In experiments on LaRu3B2 (P6/mmm), the volume is 13.63 Å³/atom (diffraction). With DFT-PBEsol, we obtain for LaRu3B2 (P6/mmm) a mean atomic volume of 13.3 A^3/atom.